How well do first-principles methods describe SmRu2Ge2 (I4/mmm)?

Lattice constant a
- calculated, PBEsol: 4.218 Å
- lab: 4.229 Å (diffraction)
- lab: 4.238 Å (diffraction)

Volume
- calculated, r2SCAN: 17.98 Å³/atom
- calculated, PBEsol: 17.87 Å³/atom
- calculated, PET-OMat-S (machine-learned potential): 18.32 Å³/atom
- calculated, PBE: 18.31 Å³/atom
- lab: 17.76 Å³/atom (diffraction)
- lab: 17.88 Å³/atom (diffraction)

Lattice constant c
- calculated, PBEsol: 10.04 Å
- lab: 9.933 Å (diffraction)
- lab: 9.953 Å (CeAl2Ga2 type)